DFT results

orthorhombic ClIn2N [Pmn2_1, No. 31]
functional: SCAN
remark: doubtful: it includes the strain energy of another functional's geometry
formation energy from the elements: -0.30 eV per atom

SrHfO3 [Pnma]
functional: PBEsol
formation energy from the elements: -3.49 eV per atom
measured: formation enthalpy -1784 kJ/mol (298 K, Kubaschewski's thermochemical tables)

orthorhombic BrClCsIPb [Pmmm, No. 47]
functional: PBEsol
formation energy from the elements: -1.37 eV per atom

SnHf3Ge4 [P-43m]
functional: PBE
formation energy from the elements: 0.34 eV per atom